DFT results

Ba6GaN5 (No. 193) | r²SCAN+D3(BJ) | shear modulus (Hill average): 14.25 GPa | Young's modulus (Hill average): 39.49 GPa | elastic constant C11: 89.19 GPa | elastic constant C12: 53.12 GPa | elastic constant C13: 31.36 GPa | elastic constant C33: 109.2 GPa
Hf2Au (No. 139) | optB88-vdW | density of states within about 0.2 eV of the Fermi level: 0.369 states/eV per atom | mean Fermi velocity: 4.795 10⁵ m/s
ScCu2InO4 (No. 164), -1% (0001) biaxial strain | DFT-PBEsol | strain normal to the (0001) plane: 0.603 %
In2Ga2As3Sb (No. 8) | DFT-PBEsol | lattice constant a: 13.98 Å | lattice constant b: 4.221 Å | lattice constant c: 7.368 Å | density: 5.548 g/cm³ | mean distance to the nearest neighbour: 2.531 Å | β of the conventional cell: 100.0 °
Pb2SSe, nanosheet | LAK (remark: doubtful: the k-points may have missed a band edge, or a crossing of bands) | electron affinity: 3.0 eV
perovskite SrTaNO2 (I4/mcm), -1.2% biaxial strain in the (001) plane | DFT-PBEsol | calculated smallest direct gap: 0.928 eV; vs experiment: unstrained SrTaNO2 (tetragonal perovskite, I4/mcm): band gap 2.1 eV (powder, diffuse reflectance)
Sn3SiO8 (R-3) | mBJ | electron effective mass: 0.25 electron masses
In3AlO6 (No. 146) | optB86b-vdW | electron effective mass: 0.20 electron masses
TiCoAgAl (No. 99) | DFT-PBE | lowest optical phonon at the zone centre (negative if imaginary): 98.56 cm⁻¹
perovskite CaMnO3 (No. 62) | PBE+U | volume: 11 Å³ per atom
Al2TeSe (No. 160) | revPBE+D3(BJ) | lowest optical phonon at the zone centre (negative if imaginary): 55.26 cm⁻¹
Cu5Zn (P-3m1), +2.4% biaxial strain in the (11-20) plane | DFT-PBEsol | volume: 12 Å³ per atom